{"compound": "S₄SeSr₆Te", "space_group": "C2/m", "system": "under 1.5 GPa pressure", "method": "DFT-r2SCAN", "hole mass (harmonic mean over directions) [m_e]": 0.532}
{"compound": "BaCuLuS₂Se", "space_group": "Cmcm", "method": "vdW-DF2", "mean electron effective mass [electron masses]": 0.64}
{"compound": "C₁₀H₈BrN₃O₂", "space_group": "P2₁/m", "system": "+1% equibiaxial strain in (001)", "method": "DFT-r2SCAN", "remark": "doubtful: the k-points may have missed a band edge, or a crossing of bands", "hole mass (harmonic mean over directions) [m_e]": 4.927}
{"compound": "Os4Rh5", "space_group": "I4/mmm", "method": "DFT-HSE06", "theoretical band gap [eV]": 0.00}
{"compound": "Fe3Ni2", "space_group": "P4/mmm", "method": "SevenNet-0 (machine-learned potential)", "volume [Å³ per atom]": 11.4}
{"compound": "Ag₂Au₆Mn", "space_group": "C2/m", "method": "DFT-PBEsol", "density of states within about 0.2 eV of the Fermi level [states/eV per atom]": 0.302, "spin polarisation near the Fermi level [%]": -4.92, "largest spin moment on one atom [μB]": 4.073}
{"compound": "UNi4Al", "space_group": "F-43m", "system": "+3% biaxial strain in the (001) plane", "method": "BEEF-vdW", "energy relative to the unstrained cell [meV/atom]": 13.66, "mean in-plane stress, positive in tension [GPa]": 5.115}
{"compound": "Zr2Nb4Mo2Si3Ge", "space_group": "C2", "method": "DFT-PBEsol", "density of states within about 0.4 eV of the Fermi level [states/eV per atom]": 0.729}
{"compound": "Lu₂NaNbO₆", "space_group": "P2₁/c", "method": "DFT-r2SCAN", "remark": "doubtful: it includes the strain energy of another functional's geometry", "formation energy [eV per atom]": -3.29}
{"compound": "MnFePtNi", "space_group": "Pmmm", "method": "AM05", "net magnetic moment [μB per atom]": 1.41}
{"compound": "BaFeO₈S₂", "space_group": "P3̄m1", "method": "vdW-DF", "remark": "doubtful: the gap is so narrow that the bands may be crossed or inverted", "theoretical band gap [eV]": 0.12}
{"compound": "S₂Sb₃Te", "space_group": "P3̄m1", "method": "r2SCAN+D3(BJ)", "hole mass (harmonic mean over directions) [m_e]": 0.232}
{"compound": "Ag₂S₃Si", "space_group": "P2₁/c", "system": "uniaxial strain ∥ [010]: +1%", "method": "DFT-r2SCAN", "hole mass (harmonic mean over directions) [m_e]": 1.772, "energy relative to the unstrained cell [meV/atom]": 0.250, "uniaxial stress, positive in tension [GPa]": 0.396}
{"compound": "Cl₈KPb₂Rb₂", "space_group": "P1̄", "method": "PET-MAD-S 1.6 (machine-learned potential)", "shear modulus (Hill average) [GPa]": 5.69, "Young's modulus (Hill average) [GPa]": 13.94, "Poisson's ratio (Hill average)": 0.226, "longitudinal speed of sound in a polycrystal [km/s]": 2.429, "transverse speed of sound in a polycrystal [km/s]": 1.446, "elastic Debye temperature [K]": 136.4}
{"compound": "FeGaMn₆O₂", "space_group": "Fm3̄m", "method": "DFT-HSE06", "density of states within about 0.2 eV of the Fermi level [states/eV per atom]": 0.176, "spin polarisation near the Fermi level [%]": -64.99, "largest spin moment on one atom [μB]": 3.505}
{"compound": "N₂O (nitrous oxide)", "space_group": "Pnma", "system": "shear strain of +3.38% between the [001] and [100] directions", "method": "rev-vdW-DF2", "theoretical smallest direct gap [eV]": 5.754}
{"compound": "BaSrHgGe", "space_group": "P-43m", "method": "SevenNet-l3i5 (machine-learned potential)", "volume [Å³ per atom]": 33.3}
{"compound": "RaCrS2", "space_group": "P4/nmm", "system": "spins ferromagnetic", "method": "HSE03", "largest spin moment on one atom [μB]": 3.530}
{"compound": "pyrite-type MgSe₂", "space_group": "Pa3̄", "method": "LDA (VWN)", "theoretical band gap [eV]": 1.59}
{"compound": "Mn₄N (tetramanganese nitride)", "space_group": "Pm3̄m", "system": "uniaxial strain ∥ [111]: +1.6%", "method": "BLYP", "remark": "doubtful", "net magnetic moment [μB per atom]": 0.29, "experiment": "unstrained Mn4N (Pm-3m): saturation moment per atom 0.2 μB"}
{"compound": "Nb (niobium)", "method": "DFT-HSE06", "theoretical band gap [eV]": 0.00, "experiment": "band gap 0 eV (a metal, no gap)"}
{"compound": "BaSrTe2", "space_group": "P4/mmm", "method": "DFT (LDA)", "volume [Å³ per atom]": 38.0}
{"compound": "Cd₂HgMgS₄", "space_group": "I4̄2m", "system": "uniaxial strain ∥ [100]: -0.8%", "method": "DFT (LDA)", "mean electron effective mass [electron masses]": 0.12}
{"compound": "BiInTe", "space_group": "Pnma", "method": "PET-OMat-S (machine-learned potential)", "remark": "doubtful: it relaxed to a cell whose proportions differ from the given one's by over 8%", "bulk modulus [GPa]": 17}
{"compound": "C₄H₃FeO₄P", "space_group": "Cc", "method": "HSE06+D3", "theoretical smallest direct gap [eV]": 4.865}
{"compound": "FeMn₂Nb", "space_group": "P4/mmm", "method": "WC", "density of states within about 0.2 eV of the Fermi level [states/eV per atom]": 1.127, "mean Fermi velocity [10⁵ m/s]": 2.578, "spin polarisation near the Fermi level [%]": 40.83, "largest spin moment on one atom [μB]": 2.050}
{"compound": "InIrTaTc", "space_group": "P4₂/mmc", "method": "mBEEF", "remark": "doubtful: it includes the strain energy of another functional's geometry", "formation energy [eV per atom]": -0.26}
{"compound": "As₂K₅Rb", "space_group": "P3m1", "method": "MACE-MPA-0 (machine-learned potential)", "elastic constant C44 [GPa]": 6.72, "Poisson's ratio (Hill average)": 0.271, "longitudinal speed of sound in a polycrystal [km/s]": 3.339, "transverse speed of sound in a polycrystal [km/s]": 1.873, "elastic Debye temperature [K]": 183.4}
{"compound": "NbW", "space_group": "Cmmm", "method": "MACE-MPA-0 (machine-learned potential)", "formation energy [eV per atom]": -0.05}
{"compound": "Cl₆CsIrNi", "space_group": "P312", "method": "DFT-HSE06", "theoretical band gap [eV]": 3.64}
{"compound": "BiLaRb₂S₄", "space_group": "P2/m", "system": "under 2 GPa pressure", "method": "DFT-HSE06", "theoretical band gap [eV]": 2.71}
{"compound": "epsilon-indium monoselenide", "space_group": "P6̄m2", "system": "uniaxial strain ∥ [112̄0]: +3.6%", "method": "evGW0@r2SCAN", "theoretical band gap [eV]": 1.14, "experiment": "unstrained InSe (P-6m2): band gap 1.31 eV (4 K, near-band-edge photoluminescence peak)"}